Simulation summary

Crystal & Symmetry & Case & experiment & Theory & Mean atomic volume [Å³/atom] \\
\hline
Cs2BaSnI6 & P4/m & +0.5% biaxial strain in the (001) plane & - & DFT-PBEsol & 50.2 \\
Tl$_{2}$Ga$_{2}$SbBi$_{3}$ & Pm & - & - & DFT-PBEsol & 27.8 \\
Cd$_{3}$HgZn$_{2}$S$_{6}$ & Cm & [100] axis strained uniaxially by -1.2% & - & Stillinger-Weber (force field) & 23.0 \\
TaNb$_{2}$C$_{3}$ & Cm & - & - & DFT-PBEsol & 11.0 \\
Pt$_{3}$P & I$\bar{4}$ & - & - & PET-OMat-S (machine-learned potential) & 15.6 \\
ZrMoCN & P3m1 & - & - & MACE-MPA-0 (machine-learned potential) & 11.6 \\
Ga$_{4}$NPAs$_{2}$ & I$\bar{4}$ & +2% biaxial strain parallel to (001) & - & DFT-PBEsol & 18.9 \\
zinc-blende GaP & F-43m & - & volume 20.24 Å³/atom (diffraction) & DFT-r2SCAN & 20.2 \\